DFT results

compound, symmetry, case, observed, functional, E_f [eV atom⁻¹]
orthorhombic LuNi, Pnma, -, "formation enthalpy -0.49 eV per atom (give or take 0.023, by high-temperature direct synthesis calorimetry)", PBE0, -0.44
wolframite-type O4WZn, -, -, formation enthalpy -1235 kJ/mol (298 K), vdW-DF3-opt2, -2.11
chalcopyrite CuGaTe2, I-42d, -, formation enthalpy -0.4358 eV/atom, revPBE, -0.30
tetragonal FHg, I4/mmm, -, formation enthalpy -485 kJ/mol for Hg2F2 (298 K), r2SCAN, -1.36
orthorhombic Ba2BiInS5, Cmc2_1, -, -, LAK, -1.50
zircon-type ErO4P, -, -, "formation enthalpy -1985 kJ/mol, or -3.429 eV/atom (powder, 298 K, oxide-melt drop solution calorimetry)", revPBE+D3, -3.01
Ni2NbAl, Fm-3m, -, -, AM05, -0.45
cubic Fe2SnV, Fm-3m, -, -, BLYP, 0.11
monoclinic CaO6Sr2W, P2_1/c, -, -, r2SCAN0, -3.03
CaTiSiO5, C2/c, -, CaTiSiO5 (sphene): formation enthalpy -2596.6 kJ/mol (298.15 K), r2SCAN, -3.32
AuCu3-type LuPd3, -, -, -, r2SCAN+D4, -0.92
chalcopyrite MgP2Si, -, -, -, PBE, -0.45
ZrPd, Cmcm, -, ZrPd (Cm): formation enthalpy -122.6 kJ/mol (high-temperature mixing calorimetry at 1400 K), vdW-DF-cx, -0.67
delafossite CuGaO2, -, -, -, r2SCAN+D4, -1.54
ferberite (FeO4W), P2/c, -, formation enthalpy -276 kcal/mol (298 K), MS2, -1.85
LaPO4, P21/c, -, "formation enthalpy -1912.5 kJ/mol (monoclinic, 298 K)", HSE06, -3.19
CeRhAs, Pnma, -, -, BLYP, -1.12
cubic Cu3LiS4Ti, P-43m, -, -, r2SCAN+D4, -0.96
Pb2Nb2O3(SeO3)4, C2/c, -, -, r2SCAN+rVV10, -1.62
hexagonal B2Co3Lu, P6/mmm, -, -, LAK, -0.23
B1 FRb, -, -, formation enthalpy -133.2 kcal/mol (298 K), r2SCAN+D4, -2.89
cubic PdSc, Pm-3m, -, formation enthalpy -179 kJ/mol, "PET-OMat (a learned potential that was trained on PBE), at its own relaxed structure and not DFT's", -0.89
ZnMoO4, P-1, -, formation enthalpy -1139.7 kJ/mol, PBE0, -1.85
orthorhombic GaNdO3, -, -, -, vdW-DF3-opt2, -2.85
orthorhombic AlPd2, Pnma, -, -, revPBE, -0.81
tetragonal AuSi3Sr, I4mm, -, -, B3LYP, -0.22
orthorhombic GeIr, Pnma, -, formation enthalpy -66.2 kJ/mol (by direct synthesis calorimetry), r2SCAN+D3, -0.35
cubic C4CdK2N4, Fd-3m, -, -, r2SCAN+rVV10, -0.11
rock-salt HRb, -, lattice parameters and atomic positions from r2SCAN+rVV10, "formation enthalpy -52.3 kJ/mol (single crystal, 298 K)", RPA, -0.28
ThO2, Fm-3m, -, "formation enthalpy -1226.4 kJ/mol, or -4.2369 eV/atom (fluorite, 298 K, combustion calorimetry)", BLYP, -4.06
CoBr2, P-3m1, -, "formation enthalpy -232.1 kJ/mol (C6, 298 K)", r2SCAN+D4, -0.63
monoclinic KSb, P2_1/c, -, "formation enthalpy -83 kJ/mol (298 K, thermochemical tables)", r2SCAN+D4, -0.55